{"formula": "beta-Cu2P2O7(1 1 0) slab", "case": "slab thickness = 15.6 Å", "xc": "r²SCAN", "ionisation energy [eV]": 6.73}
{"formula": "GaAl2AsSb2", "sg": "No. 44", "xc": "PBE0@PBE", "theoretical min. direct gap [eV]": 1.897}
{"formula": "Al4GeO8", "sg": "No. 12", "case": "Zn replacing Al (Zn_{Al}) (4-fold site), 25% Zn-doped", "xc": "PBE", "a-axis length [Å]": 12.21, "length of lattice vector b [Å]": 2.942, "lattice parameter c [Å]": 9.430, "average distance from the impurity site to the 4 nearest atoms [Å]": 1.927, "volume change per atom [%]": 3.720}
{"formula": "HfZrTiN3", "sg": "No. 44", "xc": "revPBE", "D(E) averaged from about 0.2 eV below to about 0.2 eV above EF [states/eV per atom]": 0.398}
{"formula": "NiAs-type VP", "sg": "P63/mmc", "xc": "LDA", "D(E) averaged from about 0.2 eV below to about 0.2 eV above EF [states/eV per atom]": 0.656, "mean Fermi speed [10⁵ m/s]": 2.335}
{"formula": "La4Y2O9", "sg": "No. 156", "case": "Hf replacing La (Hf_{La}) (site 3 of 4), substituted fraction x = 1/12", "xc": "PBE", "total magnetization of the cell [μB]": 1, "highest spin magnetic moment among all atomic sites [μB]": 0.101}
{"formula": "3R-MoSe2", "sg": "R3m", "case": "sheet, 2 layers", "xc": "HSE06@PBE", "theoretical min. direct gap [eV]": 2.054, "experiment": "bulk MoSe2 (P63/mmc): smallest direct gap = 1.55 eV (single crystal, 300 K, A exciton transition energy, exciton binding not added, piezoreflectance)"}
{"formula": "SbPO4", "sg": "P21/m", "case": "(010) surface, 18.2 Å film", "xc": "PBEsol", "electron affinity (EA) [eV]": 3.18}
{"formula": "AlGaN2(1 0 0) slab", "sg": "No. 115", "case": "slab thickness = 14.1 Å", "xc": "PBE0", "ionisation energy [eV]": 6.77}
{"formula": "MgZnO2", "case": "(010)-oriented film, ~11 Å slab cut parallel to {10-10} of the hexagonal parent structure, with Sn occupying the outermost Mg sites", "xc": "PBEsol", "electron affinity (EA) [eV]": 3.42}
{"formula": "GeSi3C3Sn", "sg": "No. 25", "xc": "PBE+D3(BJ)", "D(E) averaged from about 0.4 eV below to about 0.4 eV above EF [states/eV per atom]": 0.095}
{"formula": "CdZnSe2", "sg": "No. 31", "xc": "HSE06", "theoretical band gap [eV]": 1.71, "experiment": "CdZnSe2 (alloy, F-43m): band gap = 2.1 eV (experimental value quoted from Adachi's 2009 compilation)"}
{"formula": "Ga3P2As", "sg": "No. 156", "case": "neutral As-on-P antisite (As_{P}) (site 2 of 2), supercell size: 24 atoms, reference: pure elements", "xc": "revPBE", "remark": "doubtful: it includes the strain energy of another functional's geometry", "formation energy [eV]": 0.31}
{"formula": "beta-MnO2", "case": "neutral Mn vacancy (V_{Mn}), 24-atom simulation cell", "xc": "PBEsol", "D(E) averaged from about 0.4 eV below to about 0.4 eV above EF [states/eV per atom]": 0.480, "DOS spin polarization near EF [%]": -14.99, "total magnetization of the cell [μB]": 3.46, "highest spin magnetic moment among all atomic sites [μB]": 2.249}
{"formula": "ZrC", "sg": "No. 194", "case": "B replacing C (B_{C}), substituted fraction x = 1/16", "xc": "PBEsol", "remark": "doubtful", "ΔE_sub [eV]": 1.66}
{"formula": "delafossite PdCoO2", "sg": "R-3m", "case": "Cu substituting for Pd, 14.3% Cu", "xc": "LAK", "D(E) averaged from about 0.4 eV below to about 0.4 eV above EF [states/eV per atom]": 0.189}
{"formula": "AlB2-type YB2", "sg": "P6/mmm", "case": "(11-20) surface, 6.5 Å film", "xc": "PBEsol", "average distance from each atom to its closest neighbor [Å]": 1.996, "z_max − z_min of the slab's atomic positions [Å]": 5.242, "minimum nearest-neighbour distance [Å]": 1.636}
{"formula": "SnGeSe2", "case": "sheet", "xc": "rev-vdW-DF2", "ionisation energy [eV]": 4.95}
{"formula": "In2GaSeS3", "sg": "No. 156", "case": "isolated sheet, 1-layer slab", "xc": "r²SCAN+rVV10", "D(E) averaged from about 0.2 eV below to about 0.2 eV above EF [states/eV per atom]": 0.422}
{"formula": "MoGeSi", "sg": "I4mm", "case": "(110) surface, 4.6 Å film", "xc": "MACE-MPA-0 (machine-learned potential)", "surface energy [J/m2]": 1.55}
{"formula": "Ti2CN(0 1 0) slab", "sg": "No. 12", "case": "slab thickness = 7.5 Å", "xc": "PBEsol", "surface energy [J/m2]": 3.47}
{"formula": "TiMo", "sg": "No. 65", "case": "neutral Mo vacancy (V_{Mo}), 32-atom simulation cell", "xc": "PBEsol", "D(E) averaged from about 0.4 eV below to about 0.4 eV above EF [states/eV per atom]": 1.112}
{"formula": "Ga3Al2As4Sb", "sg": "No. 8", "case": "Pb replacing Ga (Pb_{Ga}) (site 3 of 3), substituted fraction x = 1/9", "xc": "PBE", "remark": "doubtful: it includes the strain energy of another functional's geometry", "ΔE_sub [eV]": 1.33}
{"formula": "ScAg", "case": "(110)-oriented film, thickness ≈ 7 Å", "xc": "PBEsol", "E_vac − EF [eV]": 3.60}